First-principles data

According to PBEsol+D3, a freestanding sheet of GaTe has an EA of 3.8 eV. At the HSEsol level, ordered Ta0.5Nb0.5P (space group P1) (Cm ordered phase) (remark: doubtful: the step to a band edge, which was taken from another method's bands, may not hold here) shows a calculated band gap of 0.0 eV. According to GGA-PBEsol, AlBN2 (space group P3m1) (at a pressure of 16 GPa) has a cell volume per atom of 8 A^3/atom. According to HSE, cubic PbTiO3 (at a pressure of 5 GPa) has a calculated band gap of 2.7 eV. At the GFN1-xTB (tight binding) level, GeC5Si2 (space group Cm) (-1% uniaxial strain parallel to [100]) shows a cell volume per atom of 10 A^3/atom. According to PET-MAD-S 1.6 (machine-learned potential), Y6ScInN8 (space group P2/m) has an arithmetic mean of the Voigt and Reuss shear moduli of 109.8 GPa and a Hill-averaged Young's modulus of 266.7 GPa. Experimentally, CrMnO4 (Cmcm) has a volume of 12.84 Å³/atom (298 K, diffraction). According to MACE-MPA-0 (machine-learned potential), CrMnO4 (space group Cmmm) has a cell volume per atom of 10 A^3/atom. According to RPBE, In2AlAs3 (space group P3m1) has a calculated band gap of 0.0 eV. Experimentally, Ba2CuWO6 (I4/m) has a volume of 13.37 Å³/atom (diffraction). According to GGA-PBEsol, Ba2CuWO6 (space group I4/mmm) has a cell volume per atom of 13 A^3/atom. At the GGA-PBE level, LaGa2 (space group P6/mmm) (on the lattice of LaCu2) shows a N(E) within ~0.2 eV of E_F of 0.592 states/eV per atom and a ⟨v_F⟩ of 4.624 10⁵ m/s. According to r²SCAN, ordered Ba0.5Sr0.5HfO3 (space group Fm-3m) (biaxially strained by -3.6% in the (001) plane) has an average of the two in-plane principal stresses (tension taken as positive) of -17.96 GPa. According to PET-MAD-S 1.6 (machine-learned potential), ordered Si1.5Ge1.5N4 (space group R3) has a ΔE_f of -0.7 eV per atom.